DFT results

| Formula | Symmetry | System | Functional | Remark | Result | expt. |
|---|---|---|---|---|---|---|
| α-CdP₂ | - | - | PET-OMAD-S (machine-learned potential) | - | energy of formation -0.12 eV per atom | - |
| Ru₂TbB₂ | I4/mmm, no. 139 | uniaxial strain ε = -1% along [110] | PBEsol | - | lowest optical phonon at the zone centre (negative if imaginary) 101.2 cm⁻¹ | - |
| Cd₃PdIr₂ | Cmmm, no. 65 | - | HSE06 | - | volume 16.6 Å³ per atom | - |
| Y₂BaO₄ | Fd3̄m, no. 227 | - | HISS+SOC | - | theoretical band gap 5.56 eV | - |
| CsBaAs | P4/nmm | - | r²SCAN | - | volume 45.8 Å³ per atom | - |
| VNb2Pt | P42/mmc | - | vdW-DF | - | density of states within about 0.2 eV of the Fermi level 1.288 states/eV per atom; spin polarisation near the Fermi level 19.27 %; largest spin moment on one atom 0.481 μB | - |
| KRb₂Cl₃ | P3̄m1, no. 164 | - | PBEsol | without LO-TO splitting | top optical phonon 168 cm⁻¹ | - |
| ordered KTlSe₀.₅S₁.₅ | Fmm2, no. 42 | - | r²SCAN | - | hole mass (harmonic mean over directions) 1.026 m_e; highest zone-centre vibration of the computed cell 290.8 cm⁻¹; energy of mixing from KTlSe2 and KTlS2 in the I4/mcm structure 3.998 meV/atom | - |
| CuMgP | P6₃mc, no. 186 | - | SevenNet-l3i5 (machine-learned potential) | without LO-TO splitting | top optical phonon 287 cm⁻¹ | - |
| MgPSe₂Br | C2/m, no. 12 | - | r²SCAN | - | volume 25.4 Å³ per atom | - |
| BaSi₂ | P4₃32, no. 212 | (001) biaxial strain, ε = -2.4% | PBEsol | without LO-TO splitting | top optical phonon 390 cm⁻¹ | BaSi2 (orthorhombic, Pnma): highest zone-centre phonon 486 cm⁻¹ (film, Raman microscopy) |
| ordered Cs₀.₂₅Rb₀.₇₅MgBi | I4mm, no. 107 | - | PBEsol | - | mean electron mass 0.06 electron masses | - |
| TiSrBr₆ | R3̄m, no. 166 | - | r²SCAN | - | static permittivity 6.0 | - |
| RuHfK₂O₆ | Fm3̄m, no. 225 | constrained to the K₂NbRuO₆ lattice | PBEsol | - | resistivity at 300 K 10.9 μΩ cm | - |
| NbZr₂C₂N | I4/mmm, no. 139 | - | PBEsol | - | energy of formation -1.06 eV per atom | - |
| Sn₅Mg | P6̄2m, no. 189 | uniaxial strain ε = +2.25% along [0001] | HSE06 | - | theoretical band gap 0.00 eV | - |